{"formula": "Ga5Al3P8", "sg": "Amm2, orthorhombic", "case": "-3% [001] uniaxial strain", "xc": "SOGGA", "average volume per atom [Å³ per atom]": 20}
{"formula": "Ni2CuSn", "sg": "P4/mmm, tetragonal", "experimental value": "Ni2CuSn (Fm-3m): volume = 13.05 Å³/atom (diffraction)", "xc": "PET-OMat-S (machine-learned potential)", "average volume per atom [Å³ per atom]": 13}
{"formula": "SiGe", "sg": "P-4m2, tetragonal", "xc": "r2SCAN", "average volume per atom [Å³ per atom]": 21}
{"formula": "V3SnO8", "sg": "P2, monoclinic", "case": "+0.75% equibiaxial strain in (100)", "xc": "r2SCAN", "average volume per atom [Å³ per atom]": 10}
{"formula": "Ta3NbFe4Co4Ga4", "sg": "P-43m, cubic", "case": "-3% equibiaxial strain in (111)", "xc": "PET-OMat-S (machine-learned potential)", "average volume per atom [Å³ per atom]": 13}
{"formula": "RhSn4", "sg": "P3_121, trigonal", "case": "at 1 gigapascals", "xc": "r2SCAN", "average volume per atom [Å³ per atom]": 23}
{"formula": "beryllium nitride (Be3N2)", "sg": "P6_3/mmc, hexagonal", "case": "+3% equibiaxial strain in (0001)", "experimental value": "unstrained Be3N2 (Ia-3): volume = 6.75 Å³/atom (diffraction)", "xc": "rMS-RPBEl", "average volume per atom [Å³ per atom]": 7}
{"formula": "ScAl6GaP8", "sg": "P3m1, trigonal", "xc": "WC", "average volume per atom [Å³ per atom]": 21}
{"formula": "Hf4TiMo", "sg": "Amm2", "case": "at 4 GPa", "xc": "HSE12s", "average volume per atom [Å³ per atom]": 20}
{"formula": "MgCd", "sg": "Pmma, orthorhombic", "experimental value": "volume = 21.31 Å³/atom (diffraction)", "xc": "PBEsol", "average volume per atom [Å³ per atom]": 20}
{"formula": "Sr2CaPBi", "sg": "P4/mmm", "xc": "PBEsol", "average volume per atom [Å³ per atom]": 35}
{"formula": "Hf2Zr2S7Se", "sg": "P3m1, trigonal", "case": "+2% [0001] uniaxial strain", "xc": "r²SCAN+D3(BJ)", "average volume per atom [Å³ per atom]": 23}
{"formula": "Ti5NbRu6", "sg": "Immm", "xc": "PET-OMAD-S (machine-learned potential)", "average volume per atom [Å³ per atom]": 14}
{"formula": "Cs3AuGe4", "sg": "Pmmn, orthorhombic", "case": "+2.4% equibiaxial strain in (001)", "experimental value": "unstrained Cs3AuGe4 (Pmmn): volume = 35.69 Å³/atom (diffraction)", "xc": "r2SCAN", "average volume per atom [Å³ per atom]": 38}
{"formula": "Cu2ZnPbS4", "sg": "Ama2, orthorhombic", "xc": "PBEsol", "average volume per atom [Å³ per atom]": 20}
{"formula": "Ca4Ni4Al", "sg": "C2/m", "xc": "HISS", "average volume per atom [Å³ per atom]": 21}